First-principles data

Formula	Space group	Case	experiment	Method	Remark	Result
Sn3F8 (tritin octafluoride)	P2_1/c, #14	As replacing Sn (6-fold site), 1 in 12	-	r2SCAN+rVV10	-	a 5.032 Å; lattice constant b 5.257 Å; c-axis length 13.30 Å; average nearest-neighbor distance at the 6-coordinate dopant site 2.131 Å; change in average atomic volume 0.065 %
Mo5Pt4	I4/mmm, #139	-	-	HSE	-	mean density of states in a window of roughly ±0.2 eV centred on EF 0.606 states/eV per atom
Ti2CoCu	Fm-3m, #225	Ni replacing Cu, 1 in 8	-	GGA-PBEsol	-	substitution energy E_sub -0.67 eV
(110) M-yttrium orthotantalate surface	C2/c, #15	4.7 Å film	-	GGA-PBEsol	-	E_vac − E_VBM 6.39 eV
Ba3ZrFe2O9	P-3m1, #164	-	-	GGA-PBEsol	-	computed HOMO-LUMO gap 0.000 eV
Ag2Ga2STe3	C2	-	-	r²SCAN	-	a 13.02 Å; lattice constant b 6.291 Å; c-axis length 6.147 Å
RuN2	Pnnm	(001) surface, 6.7 Å film	-	r2SCAN+SOC	-	mean density of states in a window of roughly ±0.2 eV centred on EF 0.392 states/eV per atom
Ba12Sr10CaMg	C2/m, #12	-	-	EV93	-	mean density of states in a window of roughly ±0.4 eV centred on EF 1.591 states/eV per atom
(010) Pb3SnSSe3 surface	Cm, #8	6.4 Å film	-	HSE12+SOC	-	computed band-gap energy 1.08 eV
Hf2Zr7TiZn10	I4mm, #107	-	-	r²SCAN	-	formation enthalpy -0.29 eV atom⁻¹
(11-20) FeCo4Ni3 surface	R3m, #160	3.7 Å film	-	MEAM (force field)	-	γ_surf 2.07 J/m^2
ZrSiO4	I41/amd	S substituting for O, 1 in 32	-	MS0	doubtful: it includes the strain energy of another functional's geometry	substitution energy E_sub 5.40 eV
BaIn3Bi	-	(100) film, about 7 Å thick	-	r²SCAN	-	electron work function 3.54 eV
MnGa4	R-3m	-	MnGa4 (cubic PtHg4 type, Im-3m): ordered moment 0.8 μB (for Mn, 1.5 K, neutron powder diffraction)	r²SCAN	-	mean density of states in a window of roughly ±0.4 eV centred on EF 0.246 states/eV per atom; largest local magnetic moment (spin contribution) 1.965 μ_B
TiTaNb	I4mm, #107	-	-	r²SCAN	-	cell volume per atom 17.7 Å^3/atom
(11-20) Na4AgI5 surface	R-3m, #166	6.7 Å film	-	HSE12	-	CBM depth below vacuum 2.27 eV
Ba2AuCu	Fm-3m	(110) surface, 8.2 Å film	-	HSE	doubtful	mean density of states in a window of roughly ±0.2 eV centred on EF 0.739 states/eV per atom
Mg3ZrCu8	P3m1, #156	Zn replacing Cu (site 1 of 4), 1 in 24	-	SevenNet-l3i5 (machine-learned potential)	-	substitution energy E_sub -0.28 eV
(10-10) SmAgPb surface	P6_3mc, #186	4.2 Å film	-	GGA-PBEsol	doubtful	mean density of states in a window of roughly ±0.2 eV centred on EF 4.455 states/eV per atom
HfCu2Ni	Pmn2_1, #31	-	-	PET-OMat-S (machine-learned potential)	-	excess enthalpy over a mechanical mixture of Pmmn HfNi3 and Pmmn HfCu3 1.619 meV/atom
SrMg6Sn2	P4/mmm, #123	Sb replacing Sn, 1 in 8	-	vdW-DF2	doubtful: it includes the strain energy of another functional's geometry	substitution energy E_sub -0.38 eV
AgSnMnTe3	-	slab model of the (001) surface, about 9 Å thick (on the ordered crystal's own axes)	-	PBEsol+DMFT	-	largest persistent d-electron local moment in the paramagnet 4.400 μ_B; maximum short-time (τ = 0) d-shell moment 4.475 μ_B
(10-11) ScPt3Ga3 surface	R-3, #148	11.0 Å film	-	r²SCAN	-	electron work function 4.42 eV
La2Ni3IrGe4	Cmm2	-	-	optB88-vdW	-	mean density of states in a window of roughly ±0.4 eV centred on EF 0.691 states/eV per atom